Simulation summary

Formula; Space group; Method; Remark; ΔEf [eV/atom]; experimental value
InGaAlP3; P3m1; PET-OMat-S (machine-learned potential); -; -0.40; -
LiGa2Ge; Fm-3m; DFT-PBE; -; -0.05; -
TiAl2Ru3; P4/mmm; DFT (LDA); doubtful: it includes the strain energy of another functional's geometry; -0.70; -
tetragonal titanium hydride; -; DFT-r2SCAN; -; -0.55; formation enthalpy = -144.3 kJ/mol (298.15 K)
AuPd2In; P-3m1; DFT-PBEsol; -; -0.21; -
tr3-calcium disilicide; -; DFT-PBEsol; -; -0.42; CaSi2 (6-layer polytype, R-3m): formation enthalpy = -113.4 kJ/mol (powder, 298 K, Knudsen effusion mass spectrometry and microbalance)
TiTa2NbGe4; I-4m2; r2SCAN+SOC; doubtful: it includes the strain energy of another functional's geometry; -0.15; -
Ag2InGe; P4/mmm; SevenNet-0 (machine-learned potential); -; 0.10; -